{"formula": "TaAs", "sg": "P-6m2", "case": "(11-20) surface", "xc": "DFT-r2SCAN", "E_surf [J/m²]": 2.10}
{"formula": "AgCuZnGaSe4", "sg": "I-4", "xc": "r²SCAN+rVV10", "volume per atom [Å³ per atom]": 22.7}
{"formula": "BaNd2BeO5", "sg": "I4/mcm", "experiment": "BaNd2BeO5 (P21/c): volume = 13.39 Å³/atom (diffraction)", "xc": "DFT-r2SCAN", "volume per atom [Å³ per atom]": 13.4}
{"formula": "CrWO5", "sg": "P4/n", "xc": "r²SCAN+U, with HSE06's ε∞", "highest Γ-point phonon frequency including LO–TO splitting [cm⁻¹]": 1001, "birefringence in the static limit": 5.08}
{"formula": "defect chalcopyrite cobalt thiogallate(100)", "xc": "DFT-r2SCAN", "ionization potential [eV]": 6.39}
{"formula": "NaBa2SrTi2Ta2O12", "sg": "R-3m", "xc": "DFT-r2SCAN", "net magnetic moment μ [μ_B/atom]": 0.00}
{"formula": "La2SnO5(210)", "sg": "Pnma", "xc": "DFT-r2SCAN", "E_surf [J/m²]": 0.77}
{"formula": "FeSb2C6O6F12", "sg": "P4/mnc", "xc": "r²SCAN+U+rVV10", "ρ [g cm⁻³]": 3.01, "energy relative to the most stable decomposition products [meV atom⁻¹]": 249}
{"formula": "zincblende zinc monosulfide", "case": "temperature: 300", "experiment": "thermal conductivity = 27 W/(m K) (cubic, single crystal, undoped)", "xc": "DFT-HSE06", "phonon thermal conductivity in the direction of highest conductivity at 300 K from HSE06 Boltzmann transport calculations [W m⁻¹ K⁻¹]": 35.47, "κL,avg (300 K, isotopically pure, BTE, HSE06) [W m⁻¹ K⁻¹]": 39.53, "τ_4ph⁻¹/τ_tot⁻¹ for heat-carrying phonons at T = 300 K (HSE06, Boltzmann equation) [%]": 17.4, "Λ at κ_cum/κL = 0.5 (HSE06 phonon BTE, 300 K) [nm]": 303.3, "a-axis lattice thermal conductivity at 300 K (BTE, HSE06) [W m⁻¹ K⁻¹]": 35.47, "κL along b at 300 K (BTE, HSE06) [W m⁻¹ K⁻¹]": 35.47}
{"formula": "Rb9In4As7", "sg": "P-1", "xc": "DFT-r2SCAN", "net magnetic moment μ [μ_B/atom]": 0.00}
{"formula": "Cs2K4Pd3C6", "sg": "C2/m", "xc": "DFT-r2SCAN", "maximum directional lattice thermal conductivity at 300 K from the Boltzmann transport equation with r2SCAN [W m⁻¹ K⁻¹]": 9.57}
{"formula": "NiAs-type baria(11-24)", "experiment": "BaO (Fm-3m): ionisation energy = 5 eV (photoemission threshold)", "xc": "DFT-r2SCAN", "ionization potential [eV]": 3.14}
{"formula": "aluminum orthoarsenate", "sg": "Cmmm", "experiment": "AlAsO4 (P3121): density = 3.25 g/cm³", "xc": "DFT-r2SCAN", "ρ [g cm⁻³]": 5.13, "energy relative to the most stable decomposition products [meV atom⁻¹]": 11, "cohesive energy (E_coh) [eV atom⁻¹]": 5.14}
{"formula": "alpha-oxovanadium(IV) sulfate", "sg": "P4/n", "case": "temperature: 300", "xc": "Boltzmann equation in the hybrid HSE06", "mean frequency-normalised phonon linewidth at 300 K from HSE06 Boltzmann transport [%]": 2.73, "wave-like tunneling fraction of κL at 300 K from the Boltzmann transport equation with HSE06 [%]": 5.72}
{"formula": "KSr2BiTi4O12", "sg": "P4mm", "xc": "DFT-r2SCAN", "enthalpy of formation [eV atom⁻¹]": -3.06}
{"formula": "MoTeSe", "sg": "P-3m1", "case": "temperature: 300", "xc": "r²SCAN+rVV10", "maximum directional lattice thermal conductivity at 300 K from the Boltzmann transport equation with r2SCAN [W m⁻¹ K⁻¹]": 33.31, "r2SCAN-BTE orientationally averaged lattice thermal conductivity at 300 K in the isotopically pure limit [W m⁻¹ K⁻¹]": 24.59, "four-phonon contribution to the total scattering rate of heat-carrying phonons at 300 K (BTE, r2SCAN) [%]": 2.1, "phonon mean free path at 50% cumulative lattice thermal conductivity at 300 K (BTE, r2SCAN) [nm]": 116.0, "r2SCAN phonon thermal conductivity in the a direction at 300 K from Boltzmann transport theory [W m⁻¹ K⁻¹]": 33.31, "lattice thermal conductivity along the b axis at 300 K (BTE, r2SCAN) [W m⁻¹ K⁻¹]": 33.31}
{"formula": "NbZnSi", "sg": "Cmcm", "xc": "r²SCAN+D4", "ρ [g cm⁻³]": 6.74, "energy relative to the most stable decomposition products [meV atom⁻¹]": 156, "N(EF) [per eV per atom]": 0.65}
{"formula": "pyrite iron diselenide", "experiment": "FeSe2 (Pnnm): volume = 16.58 Å³/atom (diffraction)", "xc": "DFT (LDA)", "volume per atom [Å³ per atom]": 15.0}
{"formula": "BaSrInSbO6", "sg": "P21", "xc": "DFT-HSE06", "computed direct band gap [eV]": 3.22, "ρ [g cm⁻³]": 6.72, "energy relative to the most stable decomposition products [meV atom⁻¹]": 12}
{"formula": "HgBe4TeSe3", "sg": "R3m", "xc": "DFT-HSE06", "computed Eg [eV]": 0.00}
{"formula": "TiPdPb", "sg": "I-4c2", "xc": "DFT-r2SCAN", "net magnetic moment μ [μ_B/atom]": 0.00}
{"formula": "Sn2Se3", "sg": "Pnma", "case": "(001) surface", "xc": "r²SCAN+rVV10", "ionization potential [eV]": 5.25}
{"formula": "KBa3Mn6Ga2As8", "sg": "P-3m1", "case": "j: 1.1, double counting: fixed, bands: r2scan, kelvin: 600", "xc": "r²SCAN+DMFT at 600 K with J = 1.1 eV and a fixed double counting, paramagnetic, with an assumed rate for phonons", "remark": "sensitive to the assumed scattering", "paramagnetic DMFT Seebeck coefficient at 600 K [μV K⁻¹]": -10}
{"formula": "Cu2BeSiSe4", "sg": "I-42m", "xc": "DFT-r2SCAN", "ρ [g cm⁻³]": 5.06, "energy relative to the most stable decomposition products [meV atom⁻¹]": 37, "cohesive energy (E_coh) [eV atom⁻¹]": 3.77}